Simulation summary

At the LDA level, BaVI4 in P2/m (spins parallel) shows a net moment of 0.50 μB/atom. At the PBEsol level, SrCr$_{2}$O$_{5}$ in P2$_{1}$/m (in the SrV$_{2}$O$_{5}$ lattice) shows a net moment of 0.06 μB/atom. At the LDA (VWN) level, VPt$_{3}$ in Pm$\bar{3}$m shows a net moment of 0.32 μB/atom. When it is measured, the saturation moment per atom is 0.025 μB (4.2 K, high-field magnetization to 150 kOe). According to PBEsol, Fe$_{4}$Ir in I4/m (biaxially strained by +2.4% in the (100) plane, cell otherwise fixed) has a net moment of 2.16 μB/atom. According to BEEF-vdW, Mn$_{4}$CdGaC$_{2}$ in P$\bar{6}$m2 (in the Mn$_{4}$ZnGaC$_{2}$ lattice) has a net moment of 0.98 μB/atom. At the HSE06 level, Cs$_{2}$MnCl$_{5}$Br in I4mm (120° spin-spiral state) shows a net moment of 0.00 μB/atom. According to PBEsol, LiVC2O6 in R-3 has a net moment of 0.20 μB/atom. According to r2SCAN, Mn$_{2}$Co$_{21}$B$_{6}$ in Fm$\bar{3}$m (at 3 GPa) has a net moment of 1.23 μB/atom.